DFT results

Crystal, Symmetry, System, Method, Remark, Result, measured
Li3LaAt6, #5, "neutral At vacancy (V_{At}) (site 3 of 3), supercell of 30 atoms", TASK, -, total spin magnetic moment of the cell 0.999 μB; maximum spin magnetic moment on a single atom 0.277 μB, -
intermetallic Mg14InSn, #123, "neutral Mg vacancy (V_{Mg}) (site 1 of 5), 32-atom supercell, elemental reference states", DFT (PBEsol), doubtful, formation energy 0.8 eV, -
magnesium vanadium oxide Mg3V2O8, #64, -, HSE06 hybrid DFT, -, computed widest gap in the density of states around EF 4.950 eV; computed E_gap (HOMO-LUMO) 4.950 eV, "optical gap 3.85 eV (fundamental absorption boundary, optical absorption)"
intermetallic Pt4In, -, "(100) slab, film thickness ~9 Å, {310}-oriented with respect to the parent cubic axes, Pd in place of the outermost Pt", TM, -, density of electronic states g(E) within roughly 0.2 eV on either side of the Fermi level 0.812 states/eV per atom, -
zirconium cobalt silicide ZrCo3Si2, #191, "Sn substitutional on Si (Sn_{Si}), site fraction 1/12", HSE06 hybrid DFT, -, density of electronic states g(E) within roughly 0.4 eV on either side of the Fermi level 0.316 states/eV per atom, -
P4N6O, #58, -, r2SCAN meta-GGA, -, cell parameter a 6.115 Å; unit cell dimension b 6.859 Å; unit-cell edge length c 6.839 Å, -
Ag2TeSe4, #55, "Sb substitutional on Se (Sb_{Se}) (2-fold site), site fraction 1/16", DFT-LDA, "doubtful: the cells may differ in a second way, such as a distortion that only some of them made, so their differences needn't come from the stated change", density of electronic states g(E) within roughly 0.4 eV on either side of the Fermi level 0.411 states/eV per atom, -
intermetallic MnIr2Co, #119, -, DFT (PBEsol), -, cell volume per atom 12 Å³ per atom, -
Zr3Mn2Zn, P4/mmm, "(110) surface, 6.8 Å film", r2SCAN meta-GGA, -, net spin moment 0.6 μB per atom, -
zinc aluminum selenide ZnAl2Se4, #111, -, r2SCAN meta-GGA, -, cell parameter a 5.450 Å; unit-cell edge length c 5.639 Å, -
manganese arsenide Mn7As4, #187, -, PET-OMat-S (machine-learned potential), -, cell volume per atom 14 Å³ per atom, -
intermetallic V3Mo8, #12, "Cr substitutional on vanadium (Cr_{V}) (site 2 of 2), site fraction 1/9", SevenNet-0 (machine-learned potential), -, substitution energy 0.4 eV, -
scandium bismuth oxide ScBiO3, #62, -, DFT (PBEsol), -, cell volume per atom 13 Å³ per atom, ScBiO3 (C2): volume 13.73 Å³/atom (diffraction)
potassium gold chloride KAuCl4, #14, "(001) slab, 12.0 Å slab", DFT (PBEsol), -, conduction band minimum below the vacuum level 5.0 eV, -
ordered Ta1.5Nb1.5Mo, #166, -, HSE12+SOC, -, computed E_gap 0.0 eV, -
cadmium zinc telluride Cd2ZnTe3, #5, -, GAM, doubtful: it includes the strain energy of another functional's geometry, formation energy per atom -0.3 eV/atom, -